Calculations on a Hg dopant on a Tl site (Hg_Tl) in Ba2 Nb1 O6 Tl1 in I4/m, no. 87 (site fraction 1/4) with HSE06 (remark: doubtful: it includes the strain energy of another functional's geometry) yield a substitutional energy of 2.73 eV. Calculations on a neutral Cu-on-Al antisite (Cu_Al) in Al1 Cu1 Ga1 in P4/nmm, no. 129 (periodic cell with 24 atoms) with PBEsol yield an electronic density of states near the Fermi level (within about 0.4 eV) of 0.309 states/eV per atom. Calculations on Ga1 Ge3 Ti2(110) surface in Amm2, no. 38 (slab thickness = 7.7 Å) with PBEsol yield a WF of 4.31 eV. With PBEsol+D3(BJ), we obtain for Cd1 Hg2 S3(010) surface in Cc, no. 9 (slab thickness = 12.4 Å) a valence band maximum below the vacuum level of 5.63 eV. Calculations on C4 Nb1 Ta2 Ti1 in P4mm, no. 99 with PBEsol yield a calculated energy gap of 0.00 eV. With TM, we obtain for the (11-20) surface of V in Im-3m (10.7 Å film) a WF of 4.92 eV. When V (Im-3m) is measured, the work function is 4.44 eV (contact potential). Calculations on lutetia(10-11) surface in R-3c, no. 167 (slab thickness = 9.2 Å) with HSE06 yield a calculated direct gap Eg,dir of 4.303 eV. In the lab, bulk Lu2O3 (Ia-3) shows a band gap of 5.5 eV. With r2SCAN, we obtain for a Nb dopant on a Ti site (Nb_Ti) (next to 6 N) in C1 Mo1 N1 Ti1 in P-3m1, no. 164 (site fraction 1/8) a substitutional energy of 1.22 eV. With HSE12s, we obtain for ordered TiIn0.8Al0.2 in P4/mmm, no. 123 an electronic density of states near the Fermi level (within about 0.2 eV) of 0.492 states/eV per atom. Calculations on Au4 Cu1 Ga1(010) surface in Cmmm, no. 65 (slab thickness = 21.7 Å) with r²SCAN+D3(BJ)-ATM (remark: doubtful) yield an electronic density of states near the Fermi level (within about 0.2 eV) of 0.246 states/eV per atom. With HSE06, we obtain for Al1 Ga4 P4 Sb1 in Cm, no. 8 a calculated maximum bandgap in the neighbourhood of the Fermi energy of 1.426 eV and a calculated energy gap between occupied and unoccupied states of 1.426 eV. Calculations on a K dopant on a Ca site (K_Ca) in ilmenite-type calcium stannate (site fraction 1/6) with HISS yield a calculated maximum bandgap in the neighbourhood of the Fermi energy of 4.385 eV, a calculated energy gap between occupied and unoccupied states of 0.641 eV, a cell spin magnetic moment of 1 Bohr magnetons and a largest atomic spin magnetic moment of 0.332 Bohr magnetons. As measured, undoped CaSnO3 (R-3) has a band gap of 4.4 eV (powder, optical absorption). Calculations on triuranium silicide(101) surface in I4/mcm, no. 140 (slab thickness = 9.7 Å) with HSE03 yield an electronic density of states near the Fermi level (within about 0.2 eV) of 1.458 states/eV per atom. With PET-OMAD-S (machine-learned potential), we obtain for the (10-10) surface of Ag3ZnAl6 in P-3m1 (10.2 Å film) a specific surface energy of 0.93 J m-2. With r2SCAN, we obtain for ordered ScAs0.25Sb0.75 in Cmmm, no. 65 a length of lattice vector a of 8.198 Å, a lattice constant b of 11.57 Å and a unit-cell parameter c of 4.077 Å. With r2SCAN, we obtain for Rh2 Sn1 Y1(10-10) surface in P63/mmc, no. 194 (slab thickness = 3.8 Å) a mean distance to the closest neighbouring atom of 2.568 Å, a film thickness t from the outermost nuclear positions of 2.177 Å and a shortest interatomic distance d_min of 2.543 Å. With HSE06, we obtain for C1 Si1 V3(110) surface in Cmcm, no. 63 (slab thickness = 8.6 Å) a WF of 3.50 eV. With r²SCAN+SOC, we obtain for Ta2N in P-31m an electronic density of states near the Fermi level (within about 0.2 eV) of 0.319 states/eV per atom. With LDA, we obtain for Br6 Cs1 Mn1 Y1(11-20) surface in P312, no. 149 (slab thickness = 7.0 Å) an electron affinity (EA) of 4.25 eV. Calculations on Al4 Ba1 Pb1 S8 in P422, no. 89 with HSE06 yield an E_form of -1.34 eV/atom. With HLE16, we obtain for a neutral O-site vacancy (v_O) (4-fold site) in Cd1 O3 V1 in Pnma, no. 62 (periodic cell with 40 atoms) a cell spin magnetic moment of 8 Bohr magnetons and a largest atomic spin magnetic moment of 1.535 Bohr magnetons. With PBEsol, we obtain for Se5 Te1 Zr6 in P-62m, no. 189 a longitudinal sound speed in the polycrystalline material of 5.517 km s⁻¹, an aggregate shear-wave velocity VS of 3.197 km s⁻¹ and a θD from elastic constants of 389.6 K. Calculations on the (010) surface of Pd2PtGe2 in Cmc21 (6.8 Å film) with rev-vdW-DF2 yield an electronic density of states near the Fermi level (within about 0.2 eV) of 0.368 states/eV per atom. With PET-MAD-S 1.6 (machine-learned potential), we obtain for a neutral S-site vacancy (V_S) (site 4 of 5) in a sheet of Nb1 S5 Te1 W2 (27-atom supercell, elemental reference states) a defect formation enthalpy ΔHf of 3.43 eV.